Formula & Symmetry & System & Method & Remark & Calculated E$_{g}$ (direct) [eV] & experiment \\
\hline
monoclinic InAlN$_{2}$ & Cm, no. 8 & - & PBEsol & - & 1.330 & Al0.5In0.5N (alloy, wurtzite, P63mc): optical gap 2.56 eV (film, sputtered on sapphire, degenerate n-type 10^20-10^21 cm-3, Burstein-Moss shifted) \\
rhombohedral Sc$_{3}$AlN$_{4}$ & R$\bar{3}$m, no. 166 & - & AM05 & doubtful: the gap is so narrow that the bands may be crossed or inverted & 1.400 & - \\
cubic GeTe & Fm$\bar{3}$m, no. 225 & - & r²SCAN & - & 0.185 & - \\
orthorhombic TiSO$_{5}$ & Pnma, no. 62 & applied [100]–[001] shear of +4.5% & HSE06 & - & 3.610 & - \\
hexagonal MoSeTe & P$\bar{6}$m2, no. 187 & under biaxial strain of -3% in the (0001) plane & HSE06@PBE & - & 1.373 & - \\
orthorhombic BaCaZr$_{2}$O$_{6}$ & Amm2, no. 38 & - & revPBE & - & 3.534 & - \\
hexagonal ZnTiO$_{3}$ & - & - & mBJ & - & 3.938 & band gap 3.1 eV \\
Li6ZnS4 & P63mc & - & r²SCAN+D3(BJ) & - & 3.514 & - \\
Hf2ZrSe6 & - & sheet & r²SCAN & - & 0.865 & - \\
LiBO2 & I-42d & -1% uniaxial strain along [001] & HSE06@PBE & - & 9.295 & unstrained LiBO2 (P21/c): optical gap 7.56 eV (vacuum-UV transmission cutoff) \\
wurtzite InN & P6$_{3}$mc, no. 186 & - & HSE06+D3(BJ)-ATM & - & 0.549 & band gap 0.7 eV (photoluminescence) \\
orthorhombic CsCu$_{2}$Br$_{3}$ & Cmcm, no. 63 & - & HSE03 & - & 2.811 & optical gap 3.89 eV (powder, photoluminescence excitation peak at room temperature) \\
MoTe2 & - & sheet, +4% biaxial strain in its plane & LAK & - & 0.841 & - \\
cubic Ba$_{2}$TiSnO$_{6}$ & Fm$\bar{3}$m, no. 225 & - & optB88-vdW & - & 2.454 & - \\
tetragonal LuNbO$_{4}$ & P$\bar{4}$m2, no. 115 & - & mBJ & - & 2.636 & - \\
cubic Al$_{4}$As$_{3}$P & P$\bar{4}$3m, no. 215 & - & GW (G0W0@PBE) & - & 1.888 & - \\